LDA run on KLaZr2O6 (I-42m), at 4.5 GPa finished: computed electronic band gap = 3.89 eV
r2SCAN run on TiSnS4 (Cmmm), on the lattice of HfSnS4 finished: computed electronic band gap = 0.00 eV
r2SCAN run on ordered Ta₀.₅Nb₀.₅As₀.₅P₀.₅ (Cm) finished: computed electronic band gap = 0.00 eV
LDA run on Ru₇Co (P4/mmm), +1.6% axial strain in the [001] direction finished: computed electronic band gap = 0.00 eV
PBE+D3(BJ) run on GaAl5N6 (P3m1) finished: computed electronic band gap = 2.95 eV
WC run on TiNbN₂ (P4/mmm), -1.6% (001) biaxial strain finished: computed electronic band gap = 0.00 eV
HSE06@PBE run on β-germanium nitride, (0001)-plane biaxial strain: +1%, cell clamped out of plane finished: computed electronic band gap = 3.32 eV
r2SCAN run on calcium zirconate (Cm), -2.4% (010) biaxial strain finished: computed electronic band gap = 3.65 eV
PBEsol run on Pb₃Si₄Ge₇ (Cm), in the Sn₃Si₄Ge₇ lattice finished: computed electronic band gap = 0.00 eV
LDA run on In₂Ga₃AlSb₆ (Cm), [010], [100] shear strain component = +2.4% finished: computed electronic band gap = 0.00 eV
HSE06@PBE run on GaAl₂N₃ (Immm) finished: computed electronic band gap = 3.99 eV [experiment: GaAl2N3 (alloy, P63mc): band gap = 4.87 eV (film, optical transmittance and reflectance)]
GW (G0W0 from PBE) run on cubic strontium fluoride, +1.2% (110) biaxial strain finished: computed electronic band gap = 10.14 eV
PBEsol run on ordered Mg₀.₂₅Zn₀.₃₇₅Cd₀.₃₇₅O (Pm) finished: computed electronic band gap = 0.50 eV
HSE06@PBE run on Si₂As₂O (Cmc2₁), in the Si₂P₂O lattice finished: computed electronic band gap = 1.27 eV
WC run on zinc-blende aluminum phosphide (F4̄3m), +0.75% (001) biaxial strain finished: computed electronic band gap = 1.41 eV [experiment: unstrained AlP (F-43m): band gap = 2.45 eV (300 K, indirect)]
LDA run on Ge2SeTe, sheet finished: computed electronic band gap = 0.65 eV
PBEsol run on ordered In₀.₂₅Al₀.₇₅As (Amm2) finished: computed electronic band gap = 1.11 eV
r2SCAN run on Ta₂NbVO₁₀ (Pm), -2.4% (001) biaxial strain finished: computed electronic band gap = 1.78 eV
HSE06@PBE run on sodium carbonate (C2/m), +1% (010) biaxial strain finished: computed electronic band gap = 5.58 eV
LDA run on Hf₃NbO₈ (P4̄m2), at p = 6 GPa finished: computed electronic band gap = 0.00 eV
AM05 run on silicon carbide (Cm) finished: computed electronic band gap = 0.00 eV [experiment: SiC (4H, P63mc): band gap = 3.23 eV (approximate)]
HSE06@PBE run on antimony sulfide, sheet finished: computed electronic band gap = 1.22 eV
PBEsol run on α-lithium aluminum oxide, -0.5% axial strain in the [0001] direction finished: computed electronic band gap = 6.21 eV
HSE06@PBE run on bismuth antimonate (Cmmm), +0.8% axial strain in the [010] direction finished: computed electronic band gap = 1.90 eV
PBEsol run on Ru₃Rh₂Al₅ (P4/mmm), (100)-plane biaxial strain: +2%, cell clamped out of plane finished: computed electronic band gap = 0.00 eV
PBEsol run on LaYPt4Ga4 (P4mm), at 12 GPa finished: computed electronic band gap = 0.00 eV
GLLB-SC run on ordered Mg₀.₂₅Cd₀.₂₅Zn₀.₅Te (Pm) finished: computed electronic band gap = 1.70 eV
PBEsol run on w-BN (P63mc), -1% biaxial strain in the (10-10) plane finished: computed electronic band gap = 4.89 eV [experiment: unstrained BN (phase not stated): band gap = 6.0 eV]
HSE06@PBE run on ordered Mg₀.₂₅Cd₀.₂₅Zn₀.₅O (P3m1), at p = 8 GPa finished: computed electronic band gap = 2.08 eV
LDA run on WMoCSi (Pmm2) finished: computed electronic band gap = 0.00 eV
PBE run on CeRu₂Si₂ (I4/mmm), -1.5% (001) biaxial strain finished: computed electronic band gap = 0.00 eV [experiment: unstrained CeRu2Si2 (I4/mmm): band gap = 0 eV (a metal, no gap)]
HSE06@PBE run on KLi₆BiO₆ (R3̄m), +0.5% axial strain in the [11̄00] direction finished: computed electronic band gap = 2.98 eV